Nb$_8$Ru, slab model of the (101) surface, ~9 Å thick ({310} of the parent cubic lattice); PBEsol; theoretical electronic band gap: 0.00 eV
orthorhombic As$_2$CrMo [Pmc2$_1$], (110) slab, 8.7-Å-thick slab; r2SCAN (remark: doubtful); theoretical electronic band gap: 0.00 eV
Pd7Cu4Ga [P-3m1], (10-10) surface, 7.3 Å film; HSE06; theoretical electronic band gap: 0.00 eV
B2 ruthenium monoaluminide; PBEsol+DMFT; theoretical electronic band gap: 0.00 eV [experimental value: band gap 0 eV (metallic, no gap)]